Calculated properties

* In2GaAlAs4 (space group R3m): HSE06 calculated minimum direct band gap 0.786 eV
* yttrium oxide fluoride (space group F-43m), on the lattice of LaOF: HSE06 calculated minimum direct band gap 6.357 eV; vs lab value: unstrained YOF (R-3m): band gap 7.2 eV (powder)
* InGaS2 (space group Pmn21): HSE12s calculated minimum direct band gap 2.660 eV
* wurtzite cadmium monosulfide (space group P63mc), +1.5% biaxial strain in the (11-20) plane: B3PW91 calculated minimum direct band gap 2.187 eV; vs lab value: unstrained CdS (wurtzite, P63mc): band gap 2.5 eV (bulk)
* SrGa2P2 (space group P63/mmc): GW (G₀W₀@r2SCAN) calculated minimum direct band gap 1.291 eV
* ScSbO4 (space group Cmmm): GW (G₀W₀@r2SCAN) calculated minimum direct band gap 3.775 eV
* K2CsOBr (space group P4/mmm): r2SCAN calculated minimum direct band gap 0.816 eV
* FrAu2CuSe2 (space group C2/m), +1% uniaxial strain along [010]: DSH calculated minimum direct band gap 3.357 eV
* CdZnS2 (space group P-4m2): LDA calculated minimum direct band gap 1.170 eV
* YAlCO (space group P63mc): HSE06 calculated minimum direct band gap 3.111 eV
* Ga2AlB2P5 (space group Cm): B3LYP calculated minimum direct band gap 1.991 eV
* BaGeAs2O8 (space group C2/m): HSE06 calculated minimum direct band gap 5.168 eV